Calculated properties

Formula  Symmetry  measured  Theory  Average volume per atom [A^3/atom]
Cd2ZnTe3  Imm2  -  HSE06 hybrid DFT  33.1
ErCo2Si2  I4/mmm  volume = 14.56 Å³/atom (295 K, diffraction)  r2SCAN meta-GGA  14.2
Ba3Ge2B6O16  P-1  volume = 11.74 Å³/atom (293 K, diffraction)  r2SCAN+rVV10  11.7
CaNiIn4  Cmcm  volume = 22.13 Å³/atom (diffraction)  r2SCAN meta-GGA  22.4
trigonal YOF  -  volume = 13.10 Å³/atom (diffraction)  r2SCAN+rVV10  13.0
Sc5Zr5Ga6  Amm2  -  r2SCAN meta-GGA  20.4
SnSe2  R-3m  SnSe2 (P-3m1): volume = 25.64 Å³/atom (diffraction)  r2SCAN+rVV10  26.8
ZnAl  R-3m  -  r2SCAN+D4  15.0
Li2CdGeS4  Pmn21  volume = 21.10 Å³/atom (296 K, diffraction)  r2SCAN meta-GGA  21.3
DyBi2O4Cl  P4/mmm  volume = 16.52 Å³/atom (diffraction)  r2SCANh  16.6
Ti2VO5  Cmcm  -  r2SCAN+U  11.6
LiNb2B6  P6/mmm  -  r2SCAN+rVV10  8.9
MgZr5Ru6  Immm  -  r2SCAN meta-GGA  16.9
ScGaO3  R-3  -  r2SCAN meta-GGA  10.6
Ca2Cu7  R-3m  -  r2SCAN meta-GGA  15.4
GaSiO3  P-31m  -  HSE06 hybrid DFT  11.5